DFT results

HSE06 gives BiRhBaO₆ (P312, no. 149) a maximum site-projected spin moment of 1.045 μ_B.
r²SCAN+rVV10 gives CoAgF₄(010) surface (Cmmm, no. 65) (slab thickness = 14.5 Å) (remark: not the ground state) a maximum site-projected spin moment of 3.137 μ_B.
vdW-DF2 predicts that FeNa₃F₆ (P2₁/c, no. 14) has a maximum site-projected spin moment of 4.140 μ_B.
r²SCAN gives Co₃Mn (R3̄m, no. 166) (remark: doubtful: the result may owe much to the strain of another method's geometry) a maximum site-projected spin moment of 3.195 μ_B. Experiment gives Co0.75Mn0.25 (alloy, Fm-3m) an ordered moment of 0.6 μB (for Co, average moment).